Computed values

Task: estimate the hybrid DFT (HSE06) result for NiFeO5P (C2/c).
Answer: largest site-resolved magnetic moment 4.02 Bohr magnetons, volume magnetization μ0M 0.00 T and energy of the lowest non-ferromagnetic order relative to the ferromagnetic state -59 meV per magnetic atom

Task: estimate the DFT (r2SCAN) result for ZnAl2C2 (R-3m).
Answer: ρ 3.70 g/cm^3, decomposition energy (negative if stable) 137 meV/atom and cohesive energy of the solid 4.79 eV per atom

Q: What does DFT (PBEsol) give for Sn3CdAu (R-3m)?
A: The magnetization M is 0.00 μ_B/atom.

Q: What does PBEsol+DMFT at 600 K, paramagnetic give for CoSn(BO3)2 (R-3) (double counting: following, kelvin: 600)?
A: The PM-phase electronic gap within DMFT is 4.1 eV, the maximum single-axis long-lived local moment of the paramagnetic phase from DMFT is 2.9 Bohr magnetons and the largest unscreened (instantaneous) local moment along one axis within DMFT is 2.91 Bohr magnetons.

Task: estimate the r²SCAN+rVV10 result for Mg3I2Cl4 (Cmce).
Answer: ρ 3.18 g/cm^3, decomposition energy (negative if stable) 21 meV/atom and cohesive energy of the solid 3.38 eV per atom

Task: estimate the DFT (r2SCAN) result for Mn4Nb2O13 (C2/m).
Answer: volume per atom 11.9 Å³/atom

Task: estimate the DFT (r2SCAN) result for LiLaAs (P63/mmc).
Answer: largest site-resolved magnetic moment 0.23 Bohr magnetons, volume magnetization μ0M 0.12 T, abs(P(EF)) 11 % and energy of the lowest non-ferromagnetic order relative to the ferromagnetic state 42.3 meV per magnetic atom

Task: estimate the HSEsol result for BeNaP (P4/nmm).
Answer: calculated minimum direct band gap 2.23 eV, ρ 2.26 g/cm^3 and decomposition energy (negative if stable) -98 meV/atom

Q: What does DFT (PBE) give for TaThN3 (Pm-3m)?
A: The ρ is 11.29 g/cm^3, the decomposition energy (negative if stable) is 229 meV/atom and the cohesive energy of the solid is 7.27 eV per atom.

Q: What does DFT (r2SCAN) give for RaSi7P10 (P1) (no spin)?
A: The E_f is -0.36 eV per atom.

Task: estimate the r²SCAN+rVV10 result for Tl2MnTe2 (Ibam).
Answer: volume per atom 33.2 Å³/atom

Q: What does r²SCAN+U give for CrMnRb2F6 (P4/mmm)?
A: The E_f is -2.94 eV per atom.

Q: What does r²SCAN+rVV10 give for ThPb2KrO4 (P4/mmm)?
A: The bulk modulus B0 is 29 GPa.

Q: What does r²SCAN+rVV10 give for Ba5H8Cl2 (R3m)?
A: The magnetization M is 0.00 μ_B/atom.

Task: estimate the r²SCAN+rVV10 result for GdMgAu (P-62m).
Answer: volume per atom 22.8 Å³/atom
As measured, GdMgAu (P-62m) has a volume of 22.72 Å³/atom (diffraction).

Task: estimate the r²SCAN+rVV10 result for Mo2BiCsO8 (P-3).
Answer: ρ 4.61 g/cm^3 and cohesive energy of the solid 5.21 eV per atom

Q: What does r²SCAN+rVV10 give for BiCsP2S6 (P21)?
A: The E_f is -0.65 eV per atom.

Q: What does r²SCAN+rVV10 give for CdNa2Cl4 (Cmmm)?
A: The ρ is 2.94 g/cm^3 and the cohesive energy of the solid is 3.10 eV per atom.

Q: What does r²SCAN+rVV10 give for Th2Os2I (P63/mmc)?
A: The magnetization M is 0.04 μ_B/atom.

Q: What does r²SCAN+U give for FeAg2LiF6 (Fm-3m)?
A: The volume per atom is 11.8 Å³/atom.

Q: What does r²SCAN+rVV10 give for Tl3Cs2I5Br2 (P4/mmm)?
A: The volume per atom is 44.8 Å³/atom.

Task: estimate the r²SCAN+rVV10 result for NpO5C (Imm2).
Answer: largest site-resolved magnetic moment 0.77 Bohr magnetons, volume magnetization μ0M 0.00 T and energy of the lowest non-ferromagnetic order relative to the ferromagnetic state -2 meV per magnetic atom

Task: estimate the DFT (r2SCAN) result for α-MoCl3 (C2/m).
Answer: largest site-resolved magnetic moment 1.99 Bohr magnetons, volume magnetization μ0M 0.00 T and energy of the lowest non-ferromagnetic order relative to the ferromagnetic state -55 meV per magnetic atom

Task: estimate the DFT (r2SCAN) result for Pt3ScB (P4mm).
Answer: ρ 14.18 g/cm^3, cohesive energy of the solid 6.35 eV per atom and N(EF) 0.22 per eV per atom

Q: What does hybrid DFT (HSE06) give for Na2CuP (Cmcm)?
A: The calculated minimum direct band gap is 1.47 eV, the ρ is 2.95 g/cm^3 and the decomposition energy (negative if stable) is -45 meV/atom.

Q: What does DFT (r2SCAN) give for AlRe2Lu2 (Cmmm)?
A: The ρ is 12.48 g/cm^3, the cohesive energy of the solid is 5.49 eV per atom and the N(EF) is 0.73 per eV per atom.

Q: What does r²SCAN+rVV10 give for FeCoTe2 (P-3m1)?
A: The largest site-resolved magnetic moment is 3.10 Bohr magnetons, the volume magnetization μ0M is 0.00 T, the abs(P(EF)) is 0.0 % and the energy of the lowest non-ferromagnetic order relative to the ferromagnetic state is -45 meV per magnetic atom.

Task: estimate the r²SCAN+U result for Ti3Fe5O12 (P1).
Answer: E_f -2.34 eV per atom

Task: estimate the r²SCAN+rVV10 result for CuRb2Br2Cl2 (Cmce).
Answer: E_f -1.53 eV per atom

Q: What does hybrid DFT (HSE06) give for Na6BiAs (P-6m2)?
A: The calculated minimum direct band gap is 0.27 eV, the ρ is 3.15 g/cm^3 and the decomposition energy (negative if stable) is 16 meV/atom.

Q: What does DFT (r2SCAN) give for Os2ScC2 (P-3m1) (no spin)?
A: The calculated band gap Eg is 0.00 eV.

Task: estimate the hybrid DFT (HSE06) result for WBa3O6 (Fm-3m).
Answer: calculated minimum direct band gap 4.15 eV and ρ 6.66 g/cm^3